First-principles data

According to EAM (force field), AgNiAl3 (space group P3m1) has an elastic constant C11 of 60.20 GPa, an elastic constant C12 of 89.91 GPa, an elastic constant C13 of 60.45 GPa, an elastic constant C33 of 137.2 GPa and an elastic constant C44 of 7.80 GPa.
According to DFT (PBEsol), Ni2Pd (space group P-6m2) has a density of 10.29 g/cm³, a mean distance to the nearest neighbour of 2.511 Å, a lattice constant a of 2.599 Å, a lattice constant c of 12.35 Å and a mean distance from the Ni site to its 12 nearest neighbours of 2.558 Å.
According to DFT (LDA), Ni3Cu3Sn2 (space group Pm) (+3% biaxial strain in the (001) plane) has a volume of 13 Å³/atom.
According to PET-OMAD-S (machine-learned potential), VNbCN (space group P3m1) has a bulk modulus of 291 GPa.
According to CHGNet 0.3.0+D3(BJ) (machine-learned potential), Ba3Cd2As4 (space group C2/m) (+1% biaxial strain in the (100) plane) has a volume of 29 Å³/atom. In experiments on unstrained Ba3Cd2As4 (C2/m), the volume is 29.56 Å³/atom (296 K, diffraction).
According to rev-vdW-DF2, InBNAs (space group P3m1) (on the lattice of GaBNAs) (remark: doubtful) has a density of states within about 0.2 eV of the Fermi level of 0.312 states/eV per atom and a mean Fermi velocity of 8.113 10⁵ m/s.
At the PBE+D3(BJ) level, WMoSe4 (space group C2/m) shows a lattice constant a of 26.13 Å, a lattice constant b of 3.280 Å, a lattice constant c of 5.682 Å, a density of 8.323 g/cm³, a mean distance to the nearest neighbour of 2.531 Å and a β of the conventional cell of 102.6 °.
At the PBE+D3 level, Ag5As (space group R32) (-1.6% equibiaxial strain in (0001)) shows a density of states at the Fermi level of 0.332 states/eV per atom.
According to DFT (PBE), TaSn2S6 (space group P-3m1) has a density of states within about 0.2 eV of the Fermi level of 0.262 states/eV per atom.
At the r2SCAN+rVV10 level, cubic perovskite SrCrO3 (space group Pm-3m) (remark: doubtful) shows a density of states within about 0.4 eV of the Fermi level of 0.554 states/eV per atom.
At the DFT (PBEsol) level, ScTaPtZn (space group P4mm) shows a volume of 17 Å³/atom.
According to DFT (PBE), ordered PbS0.5Se0.5 (space group R-3m) (-0.5% uniaxial deformation along [1-100]) has a lattice constant a of 4.306 Å, a lattice constant c of 21.21 Å, a density of 7.658 g/cm³, a mean distance to the nearest neighbour of 3.032 Å, a shortest distance from Pb to its first shell of neighbours of 3.012 Å and a longest distance from Pb to its first shell of neighbours of 3.094 Å.